monoclinic PdNiGe₂ (P2₁/m), -1.5% biaxial strain in the (010) plane
functional: DFT (PBEsol)
longest Ge bond length in the first coordination shell: 2.787 angstrom
lattice strain Δd/d0 of the (010) planes: 2.163 %

CdSnO3 (C2/m)
functional: HSEsol
calculated band gap: 2.17 eV
expt.: CdSnO3 (Pnma): band gap 3.0 eV (powder)